[r2SCAN+D4] spinel magnesium orthosilicate, Cu on the Si site (Cu_Si), sublattice concentration 1/8: net spin magnetic moment per cell = 3 Bohr magnetons, largest atomic spin magnetic moment = 1.121 Bohr magnetons
[rev-vdW-DF2] W3S4TeSe (Imm2): mean nearest-neighbour (NN) distance of tellurium for a coordination number of 3 = 2.712 Å
[DFT (PBEsol)] MgLaCu2 (P6_3/mmc, No. 194), (10-10) surface plane, 4.0 Å slab: surface energy = 1.30 J/m2
[DFT-LDA] ordered Sn0.3Ge0.1Si0.6 (Cm, No. 8): calculated HOMO-LUMO gap = 0.000 eV
[BEEF-vdW] tavorite-type LiNiSO4F: calculated HOMO-LUMO gap = 1.594 eV
[AM05] Y2Rh2In (C2/m): DOS near EF (about ±0.4 eV) = 0.649 states/eV per atom
[optB88-vdW] Ta5Pd (Cmmm, No. 65), (010) surface plane, 20.2 Å slab (remark: doubtful: it includes the strain energy of another functional's geometry): surface energy = 2.98 J/m2
[DFT (PBEsol)] calcium monophosphide (P-62m, No. 189), Sn on the P site (Sn_P) (site 1 of 2), sublattice concentration 1/18 (remark: doubtful): net spin magnetic moment per cell = 0.497 Bohr magnetons, largest atomic spin magnetic moment = 0.063 Bohr magnetons
[DFT (r2SCAN)] FePt4Ni4 (I4/mmm, No. 139), (100) surface plane, 7.8 Å slab: net magnetization = 0.92 Bohr magnetons per atom
[DFT-LDA] KBaSb (P31m), neutral Ba vacancy, 27-atom cell (remark: doubtful: the moment doesn't fit the electron count, so bands are partly filled on this k-mesh): net spin magnetic moment per cell = 0.997 Bohr magnetons, largest atomic spin magnetic moment = 0.128 Bohr magnetons
[hybrid DFT (HSE06)] La3NiInSbS6 (P1, No. 1), widely separated impurity pair (remark: doubtful: it includes the strain energy of another functional's geometry): defect–defect interaction energy (negative if attractive) = -0.748 eV
[WC] ordered Ba0.5Sr0.5Al2 (F-43m, No. 216), K on the Sr site (K_Sr), sublattice concentration 1/4: DOS near EF (about ±0.4 eV) = 0.531 states/eV per atom
[r2SCAN+D3(BJ)] La2GeI2 (R-3m, No. 166): atomic volume = 37.7 Å³ per atom; vs experiment: volume 37.51 Å³/atom (diffraction)
[rev-vdW-DF2] Hf2GaC (R-3m, No. 166), (11-20) surface plane, 8.1 Å slab: DOS near EF (about ±0.2 eV) = 0.573 states/eV per atom
[DFT (PBEsol)] CuAuSn (F-43m): atomic volume = 18.6 Å³ per atom
[MGGAC] V3Mo (Fm-3m, No. 225), (110) surface plane, 8.5 Å slab: DOS near EF (about ±0.2 eV) = 1.132 states/eV per atom